Computed values

## CaPdSiN (P4/nmm)
PET-OMAD-S (machine-learned potential) results
lowest optical phonon at the zone centre (negative if imaginary): 119.8 cm⁻¹

## Y3LuB4 (Cm), -1.6% biaxial strain in the (001) plane
r2SCAN meta-GGA results
volume: 17.6 Å³ per atom

## Be3Hg2ZnS6 (P3m1), -2.4% biaxial strain in the (0001) plane
DFT (PBEsol) results
energy relative to the unstrained cell: 8.980 meV/atom
mean in-plane stress, positive in tension: -3.396 GPa

## BaCuGa3 (I4mm)
DFT (PBEsol) results
formation energy: -0.38 eV per atom

## Sr2As2O2TeSe2 (C2/m)
r2SCAN+D3(BJ) results
remark: doubtful: it includes the strain energy of another functional's geometry
energy of mixing from Sr2As2O2Te3 and Sr2As2O2Se3 in the C2/m structure: 15.56 meV/atom

## SrPtSn2Si (I4mm)
HSE06 hybrid DFT results
elastic constant C33: 131.9 GPa
elastic constant C44: 43.30 GPa
Poisson's ratio (Hill average): 0.284
longitudinal speed of sound in a polycrystal: 4.117 km/s
transverse speed of sound in a polycrystal: 2.261 km/s
elastic Debye temperature: 262.9 K

## LiCuSc2S4 (I-42m)
optB88-vdW results
remark: without LO-TO splitting
highest zone-center phonon: 361 cm⁻¹

## GeSe2 (P41212)
DFT (PBEsol) results
lowest optical phonon at the zone centre (negative if imaginary): 35.78 cm⁻¹
mean electronic relative permittivity: 9.552
long-wavelength refractive index (mean over directions): 3.091
measured: GeSe2 (phase not stated): refractive index 2.65 (at 589 nm, least principal value)

## LiPd2Sn (Fm-3m)
optB86b-vdW results
volume: 15.6 Å³ per atom
measured: volume 15.36 Å³/atom (diffraction)

## SrPd2SiP (I4mm)
r2SCAN+SOC results
volume: 18.0 Å³ per atom

## ε-In2S3, -3% biaxial strain in the (11-20) plane, other dimensions held
r2SCAN meta-GGA results
lowest optical phonon at the zone centre (negative if imaginary): 66.56 cm⁻¹

## In3GaP4 (P3m1)
GFN1-xTB (tight binding) results
volume: 25.3 Å³ per atom

## ZrVW4 (F-43m)
r2SCAN meta-GGA results
density of states within about 0.2 eV of the Fermi level: 0.565 states/eV per atom
Drude plasma energy (mean over directions): 4.679 eV
resistivity times mean free path, ρλ (mean over directions): 12.81 10⁻¹⁶ Ω m²

## SrLa2O4 (Fd-3m)
r2SCAN meta-GGA results
formation energy: -3.41 eV per atom

## LaBi2O4Br (P4/mmm), +1.6% uniaxial strain along [100]
r2SCAN+D3(BJ)-ATM results
lowest optical phonon at the zone centre (negative if imaginary): 51.53 cm⁻¹
mean electronic relative permittivity: 5.521
long-wavelength refractive index (mean over directions): 2.350

## NiSi2 (Fm-3m), +0.75% biaxial strain in the (110) plane
DFT-LDA results
remark: without LO-TO splitting
highest zone-center phonon: 344 cm⁻¹

## α-Ti, +1% uniaxial strain along [0001]
spline MEAM (force field) results
energy relative to the unstrained cell: 0.783 meV/atom
uniaxial stress, positive in tension: 1.437 GPa

## In4AlP5 (I-4m2)
DFT (PBEsol) results
lowest optical phonon at the zone centre (negative if imaginary): 53.95 cm⁻¹

## beta-GaN
PET-OMAD-S (machine-learned potential) results
remark: without LO-TO splitting
highest zone-center phonon: 530 cm⁻¹
measured: highest zone-centre phonon 552 cm⁻¹

## ZnAu (R-3m), 2 + 2 superlattice
optB88-vdW results
density of states within about 0.4 eV of the Fermi level: 0.299 states/eV per atom

## In4BAs5 (R3m), on the lattice of Ga4BAs5
MGGAC results
density of states within about 0.2 eV of the Fermi level: 0.029 states/eV per atom

## TiHf2Nb3C3 (R3), on the lattice of TiTa2Nb3C3
DFT (PBEsol) results
density of states within about 0.2 eV of the Fermi level: 0.861 states/eV per atom

## YZn5 (F-43m)
BLYP results
volume: 19.1 Å³ per atom
measured: YZn5 (P6/mmm): volume 17.00 Å³/atom (diffraction)

## MnFe3 (Pm-3m)
r2SCAN meta-GGA results
volume: 12.8 Å³ per atom

## FeCo2Pt (P4/mmm)
r2SCAN meta-GGA results
remark: without LO-TO splitting
highest zone-center phonon: 259 cm⁻¹

## Zn2SnSiSbP3 (P1)
DFT-LDA results
theoretical smallest direct gap: 0.825 eV

## Ir2Cu (I4/mmm)
HSE06 hybrid DFT results
volume: 13.5 Å³ per atom

## CsNa2Sb (R-3m)
HSE06 hybrid DFT results
volume: 39.2 Å³ per atom

## InGa2AlAs4 (C2/m)
DFT-LDA results
volume: 19.3 Å³ per atom

## Cd5SSe4 (I-4)
HISS results
theoretical band gap: 2.02 eV

## Cu2In2SO3 (Cm)
DFT (PBEsol) results
remark: doubtful: the cells may differ in a second way, such as a distortion that only some of them made, so their differences needn't come from the stated change
shear modulus (Hill average): 26.59 GPa
Young's modulus (Hill average): 72.27 GPa
highest zone-centre vibration of the computed cell: 591.1 cm⁻¹
energy of mixing from CuInO2 and CuInS2 in the R-3m structure: 66.47 meV/atom

## MgPdAgIn (F-43m)
MACE-MPA-0 (machine-learned potential) results
volume: 18.0 Å³ per atom